Within DFT (PBEsol), the Ga_Ge^0 defect in yttrium ruthenium gallium germanide Y3RuGa3Ge2 [P31m] (calculated in a cell of 27 atoms) is found to have a density of states within about 0.4 eV of the Fermi level of 0.400 states/eV per atom.

Within DFT (PBEsol), the B_i^0 defect in Sr-Ga compound SrGa6 [P4/mmm] (calculated in a cell of 28 atoms) is found to have a density of states within about 0.4 eV of the Fermi level of 0.321 states/eV per atom.

the strontium manganese phosphide SrMnP [P4/nmm] was studied in DFT (PBEsol), where its density of states within about 0.4 eV of the Fermi level equals 0.689 states/eV per atom, its spin polarisation near the Fermi level equals -28.54 % and its largest spin moment on one atom equals 1.487 μB.

The V_Zr^0 defect in Zr-Ti-Al compound ZrTi2Al5 [C2/m] (calculated in a cell of 32 atoms) was studied in HSE06 hybrid DFT, where its density of states within about 0.4 eV of the Fermi level equals 0.405 states/eV per atom.

Within HSE06 hybrid DFT, the Pb_Sb defect in copper antimonide Cu5Sb [C2/m] (site fraction 1/6) is found to have a density of states within about 0.4 eV of the Fermi level of 0.198 states/eV per atom.

The Cl_S defect (site 1 of 3) in palladium niobium sulfide PdNb2S6 [C2/m] (site fraction 1/18) was studied in r2SCAN+D3(BJ), where its density of states within about 0.4 eV of the Fermi level equals 0.174 states/eV per atom.

The Hg_Au defect (8-fold site) in Y-Au-Zn-Al compound Y2Au3Zn4Al [C222] (site fraction 1/9) was studied in SG4, where its density of states within about 0.4 eV of the Fermi level equals 0.465 states/eV per atom.

Within r2SCAN+SOC, the V_La^0 defect in lanthanum zirconium germanide LaZrGe [I4/mmm] (calculated in a cell of 30 atoms) is found to have a density of states within about 0.4 eV of the Fermi level of 1.068 states/eV per atom.

Sb substituting for Ge (site 6 of 8) in SnGe2 [Cm] (1 in 24) was studied in r2SCAN+SOC, where its density of states within about 0.4 eV of the Fermi level equals 0.176 states/eV per atom.

The V_La^0 defect (next to 6 Te) in La3Te2S [P-3m1] (calculated in a cell of 24 atoms) was studied in DFT (PBEsol), where its density of states within about 0.4 eV of the Fermi level equals 0.527 states/eV per atom.

The Fe_Ca^0 defect in calcium iron nitride Ca6FeN5 [P63/mcm] (calculated in a cell of 24 atoms) was studied in DFT (PBEsol), where its density of states within about 0.4 eV of the Fermi level equals 0.303 states/eV per atom, its spin polarisation near the Fermi level equals -0.44 %, its net spin moment of the cell equals 7.066 μB and its largest spin moment on one atom equals 2.270 μB.

the strontium rhodium copper antimonide Sr2Rh4CuSb3 [P-4m2] was studied in HISS, where its density of states within about 0.4 eV of the Fermi level equals 0.462 states/eV per atom.

The Li_Zn defect (next to 4 Ta and 8 Zn) in Ta-Cu-Zn compound TaCuZn2 [P4mm] (site fraction 1/16) was studied in HSE12, where its density of states within about 0.4 eV of the Fermi level equals 0.314 states/eV per atom.

Vanadium replacing niobium (14-fold site) in Nb6CP2 [C2/m] (site fraction 1/18) was studied in r2SCAN+SOC, where its density of states within about 0.4 eV of the Fermi level equals 0.453 states/eV per atom.

tetragonal spinel V2MnO4 [I41/amd] was studied in r2SCAN meta-GGA (remark: not the ground state), where its density of states within about 0.4 eV of the Fermi level equals 0.569 states/eV per atom, its spin polarisation near the Fermi level equals 99.25 % and its largest spin moment on one atom equals 4.153 μB. As measured, V2MnO4 (Fd-3m) has an ordered moment of 4.2 μB (for Mn, roughly, at 5 K, by neutron diffraction, on a powder).

Within HSE06 hybrid DFT, the Ni_Co defect (next to 12 Co) in Ir-Co compound IrCo7 [Fm-3m] (site fraction 1/28) is found to have a density of states within about 0.4 eV of the Fermi level of 0.272 states/eV per atom, a spin polarisation near the Fermi level of -44.95 %, a net spin moment of the cell of 59.26 μB and a largest spin moment on one atom of 2.122 μB.

The V_As^0 defect in Sc2AsSe [P4/mmm] (calculated in a cell of 32 atoms) was studied in BEEF-vdW, where its density of states within about 0.4 eV of the Fermi level equals 0.490 states/eV per atom.

V4SiSe8 [F-43m] was studied in DFT (PBEsol), where its density of states within about 0.4 eV of the Fermi level equals 0.499 states/eV per atom, its spin polarisation near the Fermi level equals -7.07 % and its largest spin moment on one atom equals 0.933 μB.

The Pd_Ag defect (next to 10 Ag and 2 Pt) in Pt-Ag compound PtAg8 [I4/mmm] (site fraction 1/24) was studied in BEEF-vdW, where its density of states within about 0.4 eV of the Fermi level equals 0.272 states/eV per atom.

The H_i^0 defect in Rh-Pd compound RhPd3 [Pm-3m] (calculated in a cell of 32 atoms) was studied in HSE12s, where its density of states within about 0.4 eV of the Fermi level equals 0.992 states/eV per atom.

Within LAK, the Nb_Ta defect in TaSiC2 [P-4m2] (site fraction 1/8) is found to have a density of states within about 0.4 eV of the Fermi level of 0.241 states/eV per atom.

The H_i^0 defect in W-Ru-Ni compound WRuNi2 [P4/mmm] (calculated in a cell of 32 atoms) was studied in BEEF-vdW, where its density of states within about 0.4 eV of the Fermi level equals 0.734 states/eV per atom.

The S_Cl defect in francium tantalum chloride Fr2TaCl6 [Fm-3m] (site fraction 1/24) was studied in HSE06 hybrid DFT (remark: doubtful: the cells may be in different spin or electronic states, so their differences needn't come from the stated change), where its density of states within about 0.4 eV of the Fermi level equals 0.490 states/eV per atom.

Within DFT (PBEsol), the Cd_Al defect in Sc-Pt-Al compound Sc3Pt2Al [C2/m] (site fraction 1/6) is found to have a density of states within about 0.4 eV of the Fermi level of 0.618 states/eV per atom.